Calculated properties

TiPdNi2Si4 (Pm), -2% biaxial strain in the (001) plane | PET-OMat-S (machine-learned potential) | average volume per atom 13.7 A^3/atom
In3PSb2 (I-4m2) | PBE (remark: without LO-TO splitting) | highest Γ-point phonon frequency 260 cm⁻¹
SnHfO3 (R-3), -4.5% isotropic strain within the (0001) plane | LDA | average volume per atom 15.5 A^3/atom
GaAl2As3 (P3m1) | HSE06 | calculated band-gap energy 1.99 eV
Li2AgNbO4 (P-6m2) | PBEsol | density of states within about 0.2 eV of the Fermi energy 0.188 states/eV per atom
InGa2AlO6 (R3) | PBE (remark: doubtful: it includes the strain energy of another functional's geometry) | enthalpy of formation -1.98 eV/atom
tetragonal strontium titanate (I4/mcm), -3% isotropic strain within the (001) plane | PBE | a-axis length 5.397 angstrom | c 8.094 angstrom | density 5.169 g/cm^3 | mean nearest-neighbor separation 2.081 angstrom | shortest center-to-vertex distance in the Sr coordination polyhedron 2.588 angstrom | d_max from Sr to its first coordination shell 2.991 angstrom [lab value: unstrained SrTiO3 (I4/mcm): a = 5.507, c = 7.796 Å (50 K); unstrained SrTiO3 (Pm-3m): density = 5.13 g/cm³ (synthetic)]
gallium phosphate (I-4) | PBE | density 2.921 g/cm^3 | mean nearest-neighbor separation 1.597 angstrom | a-axis length 4.999 angstrom | c 7.492 angstrom | mean bond length between the Ga site and its 4 nearest neighbours 1.844 angstrom [lab value: GaPO4 (trigonal (quartz form), P3121): density = 3.54 g/cm³ (X-ray density)]
Ni2GaSb (Pmn21), +3.6% isotropic strain within the (001) plane | PBEsol | density of states within about 0.2 eV of the Fermi energy 0.342 states/eV per atom | elastic strain energy 13.27 meV/atom
indium antimonide (Pmmn), uniaxial [100] strain of -2.25%, laterally clamped | PBE+D3(BJ) | density of states within about 0.2 eV of the Fermi energy 0.402 states/eV per atom | average Fermi velocity 10.68 10⁵ m/s
BP (P-6m2) | r²SCAN+rVV10 | elastic constant C33 25.28 GPa | elastic constant C44 5.24 GPa | Poisson's ratio νH in the Hill approximation 0.230 [lab value: BP (F-43m): Poisson's ratio = 0.19]
Ba3AsBi (P63/mmc) | TPSS (remark: doubtful) | density of states within about 0.2 eV of the Fermi energy 0.041 states/eV per atom
FeIr (R-3m), +1.5% biaxial strain in the (0001) plane | PBEsol | average volume per atom 13.1 A^3/atom
Rb4PdPtC4 (C2/m), shear strain of +1.5% between the [010] and [100] directions | PBE (remark: doubtful) | directionally averaged hole effective mass (harmonic mean) 0.519 m_0
wurtzite aluminum antimonide | rSCAN | average volume per atom 29.4 A^3/atom [lab value: AlSb (F-43m): volume = 28.86 Å³/atom (diffraction)]
ordered HgS0.6Te0.4 (R3m) | PET-OMat-S (machine-learned potential) | enthalpy of formation -0.10 eV/atom
BaSrNiWO6 (F-43m), +1.6% uniaxial strain along [001] | HSE06 | maximum site-projected spin moment 1.746 Bohr magnetons
WSeTe, isolated sheet, uniaxially strained by +2.25% along a shortest lattice vector | HSE06@PBE (remark: doubtful) | electron affinity 3.57 eV
diniobium carbide (P-3m1) | r2SCAN | min. optical phonon freq. at Γ (imag. as negative) 154.2 cm⁻¹
stishovite (silica) (P42/mnm), at a pressure of 8 GPa | HSE06@PBE | calculated minimum direct band gap 7.962 eV [lab value: SiO2 (P42/mnm) at ambient pressure: optical gap = 8.75 eV (single crystal, 290 K, optical absorption threshold)]
manganese aluminum (Pm-3m) | optB86b-vdW | calculated band-gap energy 0.00 eV
LaYIn2O6 (P3m1), at a pressure of 9 GPa | r2SCAN | average volume per atom 12.8 A^3/atom
SrAl2ZrO6 (P4/mmm) | PBEsol | enthalpy of formation -3.04 eV/atom
Ti3B2Si (P63/mmc), +0.8% isotropic strain within the (0001) plane | PBE | out-of-plane strain ε⊥ for the (0001) orientation -0.704 %
CaAgGaSb2 (P3m1), -1% isotropic strain within the (10-10) plane | SevenNet-0 (machine-learned potential) | average volume per atom 27.6 A^3/atom
Ga3Al3Sb2N4 (Cm) | PBEsol | enthalpy of formation -0.47 eV/atom
MnBi2Se2Te2, sheet | PBE | a-axis length 4.237 angstrom | mean nearest-neighbor separation 2.889 angstrom | thickness excluding van der Waals radii 10.61 angstrom
Pt (Fm-3m) | PBE | elastic constant C44 71.70 GPa | Poisson's ratio νH in the Hill approximation 0.401 | polycrystalline longitudinal sound velocity 3.876 km/s | polycrystalline shear wave velocity 1.575 km/s | Debye temperature from elastic constants 212.3 K [lab value: C44 = 76.5 GPa (single crystal, 300 K), Poisson's ratio = 0.39, longitudinal speed of sound = 3.9 km/s (298 K), transverse speed of sound = 1690 m/s (fcc), Debye temperature = 225 K]
B3AlIn2N6 (P31m) | PBE0 | calculated minimum direct band gap 3.932 eV
rhombohedral bismuth ferrite, -4.5% isotropic strain within the (0001) plane | PBE (remark: not the ground state) | calculated band-gap energy 0.00 eV
NaLaBi (I4/mmm) | PBE | average volume per atom 36.6 A^3/atom
Sb2RuCoO6 (P4mm) | rev-vdW-DF2 | enthalpy of formation -1.02 eV/atom